First-principles data

Task: estimate the hybrid DFT (HSE06) result for ZnGa4P4S [R3m].
Answer: V/N 20.4 A^3/atom

Task: estimate the DFT (LDA) result for Ba2FeLi [R3m] (remark: doubtful: it includes the strain energy of another functional's geometry).
Answer: formation enthalpy 0.57 eV atom⁻¹

Q: What does CAM-B3LYP give for monoclinic Ag2CO3 (at 5 GPa)?
A: The calculated band gap is 5.29 eV.
Measurements on Ag2CO3 (monoclinic, P21/m) at ambient pressure find a band gap of 2.5 eV.

Task: estimate the DFT (r2SCAN) result for O2Ti(B) [C2/m] (+1.5% uniaxial strain along [001], other dimensions held).
Answer: static dielectric constant ε0 30.7
Measurements on unstrained TiO2 (rutile, P42/mnm) find a static permittivity of 100 (static).

Q: What does PET-OMAD-S (machine-learned potential) give for CsI3Na2 [P-3m1]?
A: The lowest zone-center optical phonon frequency (negative if imaginary) is 35.82 cm^-1.

Q: What does MACE-MPA-0 (machine-learned potential) give for Al3Mn4Si [P4/mmm] (+2.25% biaxial strain in the (001) plane, other dimensions held) (remark: doubtful: it relaxed to a cell whose proportions differ from the given one's by over 8%)?
A: The energy relative to the unstrained structure is 10.68 meV per atom and the average in-plane stress (tensile positive) is 5.605 GPa.

Task: estimate the DFT (r2SCAN) result for full-Heusler Ga2LiRh.
Answer: D_calc 7.640 g/cm^3, ⟨dNN⟩ 2.601 angstrom, unit cell dimension a 6.007 angstrom and average nearest-neighbor distance at the 8-coordinate Rh site 2.601 angstrom
Experimentally, it has a = 6.007 Å (filled CaF2 type).

Task: estimate the Stillinger-Weber (force field) result for HgS6Zn5 [P3m1].
Answer: Voigt–Reuss–Hill shear modulus 22.87 GPa, Young's modulus (Voigt–Reuss–Hill average) 62.52 GPa, second-order elastic constant C11 106.6 GPa, second-order elastic constant C12 59.67 GPa, second-order elastic constant C13 63.08 GPa and second-order elastic constant C33 120.7 GPa

Task: estimate the r²SCAN+D4 result for As2CaIn2 [R-3m].
Answer: formation enthalpy -0.76 eV atom⁻¹

Task: estimate the DFT-PBEsol result for GaMn2Y2 [Cmmm].
Answer: Debye temperature ΘD from the average sound velocity 288.4 K

Q: What does PET-OMAD-S (machine-learned potential) give for N2W [P-6m2]?
A: The V/N is 9.4 A^3/atom.
Experiment gives N2W (R-3m) a volume of 13.18 Å³/atom (diffraction).

Task: estimate the rSCAN result for CoNbPb [F-43m] (on the lattice of NbIrPb).
Answer: highest spin moment of any atom 0.000 Bohr magnetons

Task: estimate the DFT (r2SCAN) result for CoCuTi2 [Imm2] (on the lattice of CoCuAl2).
Answer: lowest zone-center optical phonon frequency (negative if imaginary) 170.4 cm^-1

Task: estimate the DFT-PBEsol result for AuBa2Sb [R-3m].
Answer: formation enthalpy -0.93 eV atom⁻¹

Task: estimate the BEEF-vdW result for FeKO3 [R3].
Answer: formation enthalpy -1.31 eV atom⁻¹

Task: estimate the rMS-RPBEl result for CoIrNbRu [Pmmm].
Answer: V/N 13.7 A^3/atom

Q: What does PBEsol+DMFT give for half-Heusler RhScTe?
A: The largest long-lived d-shell local moment in the paramagnetic state is 0.021 Bohr magnetons and the largest instantaneous d-shell magnetic moment is 1.103 Bohr magnetons.

Q: What does BEEF-vdW give for AlFeO2Sr6 [Fm-3m] (remark: doubtful)?
A: The V/N is 28.0 A^3/atom.

Q: What does hybrid DFT (HSE06) give for MoNiW2 [P4/mmm]?
A: The lowest zone-center optical phonon frequency (negative if imaginary) is 148.7 cm^-1.

Q: What does DFT (r2SCAN) give for AlRe2 [I4/mmm]?
A: The calculated band gap is 0.00 eV.

Q: What does PBEsol+DMFT give for AuInNi2 [P4/mmm]?
A: The largest long-lived d-shell local moment in the paramagnetic state is 0.084 Bohr magnetons, the largest instantaneous d-shell magnetic moment is 0.976 Bohr magnetons and the mass enhancement factor is 1.477.

Task: estimate the DFT (r2SCAN) result for As4Cd2GeSi [I-4] (at 3 GPa).
Answer: lowest zone-center optical phonon frequency (negative if imaginary) 43.64 cm^-1

Q: What does HSE06+BSE give for HfO4Ti [I41/amd] (on the lattice of HfSiO4)?
A: The lowest direct exciton binding energy is 0.545 eV and the refractive index at 589 nm including excitonic effects is 2.164.
Experiment gives HfO4Ti (orthorhombic, Pbcn) a refractive index of 2.08 (film, at 550 nm, as deposited, XPS Hf:Ti 0.48:0.52).

Task: estimate the PET-OMAD-S (machine-learned potential) result for Mo2RhTi3 [P4/mmm].
Answer: second-order elastic constant C44 32.35 GPa, Poisson's ratio νH in the Hill approximation 0.390, polycrystalline longitudinal elastic wave velocity vl 5.305 km/s, vt (polycrystal) 2.255 km/s and Debye temperature ΘD from the average sound velocity 308.1 K